Crystal  Symmetry  Case  Theory  Remark  Result  lab value
CaBAs  C2/m, no. 12  -  r²SCAN+D4  -  density of states within about 0.2 eV of the Fermi level 0.706 states/eV per atom  -
SnGeN2  R3m, no. 160  -  DFT (PBE)  without LO-TO splitting  highest zone-center phonon frequency 756 cm⁻¹  -
Al3GaSb2As2  Cmm2, no. 35  under biaxial strain of +2.4% in the (001) plane  PET-OMAD-S (machine-learned potential)  -  volume 26 Å³ per atom  -
MoSnSi  P3212, no. 153  -  MACE-MPA-0 (machine-learned potential)  -  lowest optical phonon at the zone centre (negative if imaginary) 73.75 cm⁻¹  -
4H-SnSe2  P63mc  -  r²SCAN+D3(BJ)  -  volume 26 Å³ per atom  SnSe2 (P-3m1): volume = 25.64 Å³/atom (diffraction)
InAl2As3  P3m1  -  PBE+D3  -  computed smallest direct gap 0.981 eV  -
scandium orthoniobate  Cmmm, no. 65  -  DFT (PBEsol)  -  mean electron effective mass 0.83 electron masses  -
RbNaBi2F8  P2/m, no. 10  -  DFT (PBEsol)  -  mean distance from the Na site to its 8 nearest neighbours 2.663 Å  -
La3FeAl2O9  P4/mmm, no. 123  -  DFT (PBE)  doubtful: the k-mesh, or the interpolation on it, may be too coarse  net magnetic moment 0.2 μB per atom  -
Mg5Cd3S8  P222, no. 16  +1% [100] uniaxial strain, lateral dimensions fixed  DFT (PBEsol)  -  mean distance to the nearest neighbour 2.468 Å; shortest distance from S to its first shell of neighbours 2.452 Å; longest distance from S to its first shell of neighbours 2.532 Å  -
CuTe  P63/mmc  -  rev-vdW-DF2  doubtful  energy relative to the Pmmn structure 50.78 meV/atom  -
Cs2AgAuI3Cl3  Fmm2, no. 42  -  PET-OMat-S+D3(BJ) (machine-learned potential)  -  volume 36 Å³ per atom  -
Ga5Al3N8  Cm  Cm order with 58% unlike pairs  HSE06@PBE  -  computed band gap 3.8 eV  -
akimotoite (magnesium metasilicate)  R-3, no. 148  -  DFT (PBEsol)  -  volume 9 Å³ per atom  volume = 8.75 Å³/atom (diffraction)
LiBaBi  P-62m, no. 189  +1% [0001] uniaxial strain  PBE+D3(BJ)  -  energy relative to the unstrained cell 0.448 meV/atom; uniaxial stress, positive in tension 0.470 GPa  -
GeAl  Cmmm, no. 65  -  r2SCAN meta-GGA  doubtful: it includes the strain energy of another functional's geometry  formation energy 0.3 eV per atom  -
IrNiGe2  Pmn21  -2% biaxial strain in the (001) plane  PET-OMat-S (machine-learned potential)  -  energy relative to the unstrained cell 8.697 meV/atom; mean in-plane stress, positive in tension -4.500 GPa  -
Ga5AlN6  Cm  -3.6% uniaxial strain along [010], other dimensions held  revPBE+D3(BJ)  -  computed smallest direct gap 2.153 eV  -
SiCu3  Pm-3m, no. 221  using the PtCu3 cell parameters  MACE-MPA-0 (machine-learned potential)  -  lowest optical phonon at the zone centre (negative if imaginary) 94.12 cm⁻¹  -
In2GaAsSb2  C2, no. 5  -  DFT (PBEsol)  -  volume 24 Å³ per atom  -
SnSe2O6  Pa-3  -0.75% uniaxial strain along [001]  r2SCAN meta-GGA  -  volume 15 Å³ per atom  -
SiGe  P-3m1, no. 164  -  DFT (PBEsol)  -  lattice constant a 3.904 Å; lattice constant c 6.450 Å; density 3.929 g/cm³; mean distance to the nearest neighbour 2.393 Å  -
Cr2TaNbO8  Amm2, no. 38  -  PBE+U  -  lattice constant a 6.207 Å; lattice constant b 6.547 Å; lattice constant c 6.699 Å  -
AlNbAs2Br2  -  nanosheet, biaxially strained in plane by +0.8%  DFT (PBEsol)  doubtful  electron affinity 5.0 eV  -
CaCr2PAs  P3m1, no. 156  4 GPa  PET-OMat-S (machine-learned potential)  -  volume 17 Å³ per atom  -
Sc4InN5  C2/m, no. 12  -  SevenNet-l3i5+D3(BJ) (machine-learned potential)  -  volume 12 Å³ per atom  -
MgZn2S3  Cm, no. 8  Cm configuration  DFT-LDA  -  volume 20 Å³ per atom  -
WMoC2  R-3m, no. 166  -  DFT (PBE)  -  density of states within about 0.2 eV of the Fermi level 0.569 states/eV per atom; mean Fermi velocity 6.200 10⁵ m/s  -
calcium titanium oxide  P4mm, no. 99  using the SrTiO3 cell parameters  r2SCAN meta-GGA  -  computed smallest direct gap 3.095 eV  unstrained CaTiO3 (orthorhombic perovskite, Pnma): smallest direct gap = 3.5 eV (Gamma-Gamma, approximate)
orthorhombic chromium monoboride  -  under biaxial strain of -0.8% in the (001) plane  DFT (PBEsol)  -  lattice constant a 2.869 Å; lattice constant b 7.712 Å; lattice constant c 2.907 Å; density 6.485 g/cm³; mean distance to the nearest neighbour 1.951 Å; shortest distance from Cr to its first shell of neighbours 2.135 Å  CrB (Cmcm): a = 2.967, b = 7.853, c = 2.927 Å (polycrystal, X-ray diffraction, on the paper's own axes); unstrained CrB (orthorhombic, Cmcm): density = 6.17 g/cm³
GeSn2N4  P21/m, no. 11  under biaxial strain of +1% in the (001) plane  DFT (PBE)  -  energy relative to the unstrained cell 1.709 meV/atom; mean in-plane stress, positive in tension 1.847 GPa  -
theta-aluminium oxide  C2/m, no. 12  +2.4% [001] uniaxial strain  HSE06@PBE  -  computed band gap 6.3 eV  unstrained Al2O3 (θ, C2/m): band gap = 7.4 eV